Calculated properties

formula	symmetry	case	experimental value	theory	remark	volume per atom [A^3/atom]
monoclinic La4Se3SCl4	Pm	-	-	SevenNet-l3i5 (machine-learned potential)	-	25.2
Hf3TiRh2	P4mm	-	-	r²SCAN	-	17.7
stannite-type copper cadmium tin selenide	-	uniaxial strain ∥ [001]: +3%	unstrained Cu2CdSnSe4 (I-42m): volume = 24.26 Å³/atom (diffraction)	HSEsol	-	24.1
tetragonal Ga2RuV5	P-4m2	-	-	BEEF-vdW	-	13.6
monoclinic ordered PbS0.2Se0.8	C2/m	-	-	PET-MAD-S 1.6 (machine-learned potential)	-	29.0
hexagonal Hf5Sc	P-62m	-	-	PET-OMAD-S (machine-learned potential)	-	21.8
monoclinic ordered ZnPbSe0.5S1.5	Pm	-	-	SevenNet-0 (machine-learned potential)	-	25.5
AlB2N2P	I-4m2	at 10 GPa	-	LDA	-	8.8
CdAlPSe	R3m	-	-	LDA	-	23.2
Hf2Pt2TlSb	I-42d	-	-	revPBE0	-	21.7
orthorhombic GaBiO3	Pmc21	-	-	r²SCAN	-	12.9
tetragonal CoMnLaGe2	I-4m2	-	-	r2SCAN+rVV10	doubtful	18.3
tetragonal ZnZrSc2	P4mm	-	-	r²SCAN	-	21.7
Ti2SiC	P4/mmm	-	-	PBEsol	-	12.9
hexagonal PdB3	P-6m2	-	-	LDA	-	8.4
orthorhombic GaCuPt2	Fmmm	-	-	rev-vdW-DF2	-	14.1
FrAgF5	C2/m	-	-	PET-MAD-S 1.6 (machine-learned potential)	-	18.4
corundum-type vanadium trioxide	-	-	volume = 9.91 Å³/atom (diffraction)	r²SCAN	-	10.0
wurtzite BeO	P63mc	-0.75% biaxial strain in the (11-20) plane	unstrained BeO (P63mc): volume = 6.90 Å³/atom (diffraction)	SCAN	-	6.7
hexagonal GaCuTi4N2	P-6m2	-	-	r2SCAN+D3(BJ)-ATM+SOC	-	12.5
tetragonal Ir8MoCr	P4/m	-	-	r²SCAN	-	14.2
tetragonal PtTiSr2O6	I4/m	-	-	MACE-MPA-0 (machine-learned potential)	-	12.6
tetragonal Ni2PtIrSi2	P4mm	-	-	LDA	-	12.1
tetragonal ZnCN2 (zinc carbodiimide)	I-4m2	-	ZnCN2 (I-42d): volume = 13.16 Å³/atom (293 K, diffraction)	LDA	-	12.3
SrFe2O6	P-31m	-	-	r²SCAN	not the ground state	12.3
MnHg3Se4	P-42m	-	-	MACE-MPA-0 (machine-learned potential)	-	29.6
cubic In4As3N	Pm-3m	-	-	HSE06	-	20.6
K2Y2SeS3	Cm	-	-	vdW-DF2	-	28.6
4H-SnS2	P63mc	-2.4% uniaxial strain along [11-20]	-	rev-vdW-DF2	-	22.9
CsRb5Cl2Br4	C2/m	-	-	HSE06	-	41.7
hexagonal Sn5Si	P-62m	-	-	HSE06	-	25.0
full-Heusler Ru2VSi	-	pressure: 7.5 GPa	-	r²SCAN	not the ground state	12.5